DFT results

DFT (PBEsol) predicts that AgCuAl2 (P2/m, No. 10) has a mean atomic volume of 15 Å^3/atom.

HSE06@PBE gives hieratite (potassium hexafluorosilicate) (external pressure of 12 GPa) a calculated lowest direct band-gap energy E_dir of 11.35 eV. Experimentally, K2SiF6 (Fm-3m) at ambient pressure has an optical gap of 9.6 eV (powder, 7.3 K, exciton peak in synchrotron VUV luminescence excitation spectrum).

DFT (PBEsol) gives Cs2PbCl6 (Fm-3m) (-2.4% biaxial strain in the (001) plane) an energy difference ΔE with respect to the unstrained lattice of 2.200 meV/atom and an average in-plane stress (σ_xx + σ_yy)/2 (tensile > 0) of -0.500 GPa.

PET-MAD-S 1.6 (machine-learned potential) gives Sn2GeSi (P-4m2, No. 115) a B_0 of 54 GPa.

DFT (PBE) gives TiAg3 (I4/mmm, No. 139) a formation energy of 0.1 eV/atom.

DFT (PBEsol) predicts that D022 titanium trialuminide (external pressure of 6 GPa) has a lowest zone-center optical phonon frequency (negative if imaginary) of 218.8 cm^-1, an e-ph resistivity at room temperature (I ∥ ab) of 8.381 μΩ·cm, a phonon-induced electrical resistivity in the c direction at room temperature of 8.982 μΩ·cm, an electron-phonon coupling parameter of 0.148 and an electron mean free path at room temperature of 17.38 nm. Experimentally, TiAl3 (I4/mmm) has a resistivity of 20 μΩ cm (film, approximate value).

PET-OMAD-S (machine-learned potential) gives scheelite-type strontium tungstate a B_0 of 69 GPa. In the lab, SrWO4 (I41/a) shows a bulk modulus of 64 GPa.

GFN1-xTB (tight binding) gives rock-salt titanium carbide (shear strain of +1.12% between the [110] and [001] directions) (remark: without LO-TO splitting) a top zone-centre optical mode of 380 cm^-1.

HSE06 hybrid DFT predicts that SbCuS2 (P3m1, No. 156) has a calculated lowest direct band-gap energy E_dir of 0.932 eV. In experiments on SbCuS2 (Pnma), the smallest direct gap is 1.6 eV (300 K, optical absorption).

revTPSS gives TcSi (P213) a calculated band gap of 0.0 eV.

r2SCAN meta-GGA predicts that cubic boron arsenide (-1.2% (111) biaxial strain) has a mean atomic volume of 13 Å^3/atom. As measured, unstrained BAs (F-43m) has a volume of 13.63 Å³/atom (diffraction).

DFT (PBEsol) predicts that RuO2 (P42/mnm) (+3% biaxial strain in the (001) plane, other dimensions held) has a mean nearest-neighbor separation of 1.986 Å, a smallest first-neighbour distance of ruthenium of 1.986 Å and a maximum distance from Ru to its first-shell neighbors of 1.999 Å.